Computed values

## GaTaO4 (space group Cmmm, No. 65), +1% uniaxial strain along [100]
GGA-PBEsol results
calculated band gap: 1.91 eV
experimental value: unstrained GaTaO4 (P2/c): band gap 4.61 eV (powder, diffuse reflectance)

## ScAlN2 (space group R-3m, No. 166), -2.4% uniaxial strain along [11-20], other dimensions held
HSE06 hybrid DFT results
calculated band gap: 1.82 eV